Calculated properties

## FeNbO6Sn2 (P4/mmm), at a pressure of 6 GPa
PET-OMat-S (machine-learned potential) results
volume: 12.6 Å^3/atom

## BiTiO3 (Pm-3m)
PBEsol results
volume: 12.1 Å^3/atom

## Co3Fe2Pt (Cmmm), -2% axial strain in the [001] direction
PBEsol results
volume: 11.6 Å^3/atom

## BaCoNiO5Sr (Pmmm), at a pressure of 2 GPa
LDA results
volume: 11.9 Å^3/atom

## FeGe2O6Ta (P4/mmm)
PBEsol results
volume: 11.6 Å^3/atom

## theta-Al2O3 (C2/m)
LDA results
volume: 9.3 Å^3/atom
lab value: volume = 9.37 Å³/atom (diffraction)

## RhRu (R-3m)
PET-OMat-S (machine-learned potential) results
volume: 13.9 Å^3/atom

## C4Hf3Nb3 (P3m1), at a pressure of 4 GPa
r2SCAN results
volume: 13.9 Å^3/atom

## PbSnSbBi (R3m)
PBE results
volume: 34.7 Å^3/atom

## CNNbW (Pm)
PET-OMat-S (machine-learned potential) results
volume: 11.7 Å^3/atom

## V2OTeI2 (P4mm), at 8 GPa
r2SCAN+rVV10 results
volume: 20.0 Å^3/atom

## Mg3O4Zn (P-43m), -0.5% isotropic strain within the (001) plane
PBE+D3(BJ) results
volume: 12.2 Å^3/atom

## Fe5Mn3 (Im-3m)
MEAM (force field) results
volume: 11.9 Å^3/atom

## AsGaIn3PSb2 (Pmm2), -3% axial strain in the [001] direction
PBEsol results
volume: 28.8 Å^3/atom

## Fe2LaP2 (I4/mmm), -1.6% isotropic strain within the (001) plane
MACE-MPA-0 (machine-learned potential) results
volume: 15.6 Å^3/atom

## AlGa2Sb3 (P6_3mc)
PBE+D3(BJ) results
volume: 29.2 Å^3/atom